Simulation summary

Cs3KO8 in C2 by DFT (LDA) -> computed band gap E_g 0.00 eV
LaCu3O4 in Pm-3n, under 12 GPa by HSEsol+SOC -> computed band gap E_g 0.00 eV
SnSi4 in I-4m2, in the GeSi4 lattice by DFT (LDA) -> computed band gap E_g 0.00 eV
Mg2LaTaO6 in C2/m by DFT-HSE06 -> computed band gap E_g 4.62 eV
PbSiGe2 in Amm2, -0.8% [100] uniaxial strain by DFT-r2SCAN -> computed band gap E_g 0.00 eV
In3GaTeSe3 in Pm, Pm configuration, 33% heteroatomic pairs by HSE06+D3(BJ) -> computed band gap E_g 0.73 eV
Cu5Hg2Al in I4/mmm by vdW-DF2 (remark: doubtful: it relaxed to a cell whose proportions differ from the given one's by over 8%) -> computed band gap E_g 0.00 eV
In2Ga4AlP7 in R3m, under 3 GPa by DFT-r2SCAN -> computed band gap E_g 1.52 eV
MnFePd2 in I4/mmm, on the lattice of TiFePd2 by r2SCAN-L -> computed band gap E_g 0.00 eV
Nb2MoWPt2Al10 in Fmm2, at 5 GPa by DFT-PBEsol -> computed band gap E_g 0.00 eV
Ca4HgTe4S in Immm by evGW0@r2SCAN -> computed band gap E_g 1.14 eV
Pd2AuSn in Pmmm, on the lattice of Pd2CuSn by TPSS -> computed band gap E_g 0.00 eV
NbGa2O4 in Imma by DFT-PBEsol -> computed band gap E_g 0.00 eV
Ga3Se2S in P3m1, under 4 GPa by rev-vdW-DF2 -> computed band gap E_g 0.81 eV
Cd5ZnS3Se3 in P3m1 by r2SCAN+D3(BJ) -> computed band gap E_g 1.19 eV
Ti2SnS6 in P-3m1 by DFT-HSE06 -> computed band gap E_g 1.04 eV
monoclinic CBr4 in C2/c, at 4 GPa by HSE06+D3(BJ) -> computed band gap E_g 3.73 eV
Nb2RuCo3 in R-3m, +3% biaxial (0001) strain at constant perpendicular cell length by DFT-PBEsol -> computed band gap E_g 0.00 eV
Sr2RuAlO6 in Fm-3m by HSE12s (remark: not the ground state) -> computed band gap E_g 2.13 eV
Pd2TeSeS2 in P1, P1 configuration, 56% heteroatomic pairs by DFT-HSE06 -> computed band gap E_g 1.05 eV
arsenopyrite-type iridium pernitride by DFT-PBEsol -> computed band gap E_g 0.38 eV
Y2GaAl4Si in Amm2, +1.5% biaxial (001) strain at constant perpendicular cell length by r2SCAN+SOC -> computed band gap E_g 0.00 eV
MgPt4PdSb in P4/mmm, -0.75% biaxial strain in the (001) plane by PBEsol+DMFT -> computed band gap E_g 0.00 eV
CdN3 in P21/c by rev-vdW-DF2 -> computed band gap E_g 1.28 eV
RhCu4Al5 in C2/m, (010) in-plane biaxial strain of +1.5% by HISS -> computed band gap E_g 0.00 eV
BaGe3O4 in P-62c, (10-10) in-plane biaxial strain of +0.8% by evGW@r2SCAN -> computed band gap E_g 3.77 eV
InGa2Al4P7 in Imm2 by revTPSS -> computed band gap E_g 1.43 eV
Hf6HgBi2 in P-62m, on the lattice of Hf6ZnBi2 by HSEsol -> computed band gap E_g 0.00 eV
C2H6Zn in P21/c, under 0.5 GPa by HSE06+D3(BJ) -> computed band gap E_g 5.54 eV
AlB4N5 in I-4m2, -1.5% biaxial strain in the (100) plane, other dimensions held by DFT-HSE06 -> computed band gap E_g 4.58 eV
antimony arsenide (SbAs) in Pmma, Pmma configuration, 67% heteroatomic pairs by HSE06+D3(BJ) -> computed band gap E_g 0.00 eV [measured: SbAs (R3m): band gap = 0 eV (metallic, no gap)]
Mg3HgS4 in P-43m by DFT-HSE06 -> computed band gap E_g 3.01 eV